DFT results

r2SCAN0 run on gamma-InSe finished: theoretical energy gap = 2.11 eV [experiment: band gap 1.35 eV (layered bulk crystal, polytype not specified, optical transmission)]
BEEF-vdW run on Li2GeO3 (Cmc2_1, no. 36) finished: elastic stiffness c33 = 132 GPa, elastic stiffness c44 = 52.0 GPa, elastic stiffness c66 = 38.6 GPa
HSE06+D3 run on ferroelectric LiNbO3 (R3c) finished: formation energy per atom = -2.67 eV/atom [experiment: formation enthalpy -1365.2 kJ/mol (hexagonal, 298 K)]
PBE run on Y2C electride (R-3m) finished: V/N = 23.1 Å³/atom [experiment: volume 22.71 Å³/atom (diffraction)]
r2SCAN+D4 run on chalcopyrite AgAlTe2 finished: lattice parameter a = 6.348 angstrom, c-axis lattice parameter = 12.042 angstrom [experiment: a = 6.309, c = 11.85 Å (chalcopyrite, 298 K)]
r2SCAN+D4 run on diamond cubic Si (Fd-3m) finished: elastic stiffness c33 = 169 GPa, elastic stiffness c44 = 81.9 GPa, elastic stiffness c66 = 81.9 GPa [experiment: C33 166.1 GPa (single crystal, sample axes, axes 1 and 2 not cube axes, laser ultrasonics group velocity), C44 79.51 GPa (298 K)]
r2SCAN with spin-orbit coupling run on orthorhombic PdS2 (Pbca, no. 61), geometry: r2SCAN-rVV10 finished: theoretical energy gap = 0.08 eV [experiment: band gap 0.7 eV]
PET-OMat (a learned potential that was trained on PBE), at its own relaxed structure and not DFT's run on Heusler Co2TiSn (Fm-3m, no. 225) finished: V/N = 14.1 Å³/atom [experiment: volume 13.91 Å³/atom (diffraction)]
RPBE run on corundum-type Mg4Ta2O9 (remark: of the electrons alone, at long wavelengths) finished: real part of the refractive index = 1.94, refractive index anisotropy (Δn) = 0.0164
revPBE+D3 run on blue bronze K3Mo10O30 finished: V/N = 14.4 Å³/atom [experiment: volume 14.08 Å³/atom (diffraction)]
PBE run on CoP3 skutterudite finished: V/N = 14.4 Å³/atom [experiment: volume 14.33 Å³/atom (diffraction)]
r2SCAN+D4 run on Rb2CuCl4 (Cmce, no. 64) finished: bulk modulus B_0 = 19 GPa
HSE06 run on CdSb (Pbca) finished: bulk modulus B_0 = 45 GPa
PBEsol run on V6O13 (C2/m) finished: elastic stiffness c33 = 277 GPa, elastic stiffness c44 = 63.8 GPa, elastic stiffness c66 = 55.7 GPa
vdW-DF2 run on NbNi3 (Pmmn) finished: V/N = 13.3 Å³/atom [experiment: volume 12.44 Å³/atom (diffraction)]
optB86b-vdW run on Ba3InS4Cl (I4/mcm, no. 140) finished: V/N = 27.7 Å³/atom [experiment: volume 27.93 Å³/atom (296 K, diffraction)]
r²SCAN run on Zn3P2S8 (P-4n2, no. 118) finished: lattice parameter a = 7.829 angstrom, c-axis lattice parameter = 9.098 angstrom [experiment: a = 7.823, c = 9.053 Å (diffraction)]
HSEsol run on CsYHgSe3 (Cmcm, no. 63) finished: theoretical minimum direct band gap = 2.31 eV [experiment: band gap 2.54 eV (orthorhombic, single crystal, (001) face, measured on (001) crystal face)]
r²SCAN run on MnPd (Pm-3m, no. 221) finished: formation energy per atom = -0.55 eV/atom
evGW0 run on RbSc(SeO3)2 (P6_3mc, no. 186), based on the r2SCAN crystal structure finished: theoretical energy gap = 7.80 eV [experiment: optical gap 4.9 eV (298 K, UV-vis diffuse reflectance)]
HSEsol run on Pd2ZrSn (Fm-3m, no. 225) finished: V/N = 17.4 Å³/atom
HSE06 run on Sr2SnS3F2 (Pnma, no. 62) finished: theoretical minimum direct band gap = 3.31 eV
BEEF-vdW run on Ca4GdO(BO3)3 (Cm) finished: V/N = 13.0 Å³/atom [experiment: volume 12.49 Å³/atom (diffraction)]
HSEsol run on Si2ON2 (Cmc21) finished: lattice parameter a = 8.858 angstrom, cell length b = 5.487 angstrom, c-axis lattice parameter = 4.838 angstrom [experiment: a = 8.891, b = 5.478, c = 4.83 Å (diffraction, on the paper's own axes)]